First-principles data

| compound | case | theory | calculated VBM–CBM gap [eV] | observed |
|---|---|---|---|---|
| ε-TiH$_{2}$ | +1.12% shear strain between [001] and [110] | LDA | 0.00 | unstrained TiH2 (Fm-3m): band gap = 0 eV (metallic, no gap) |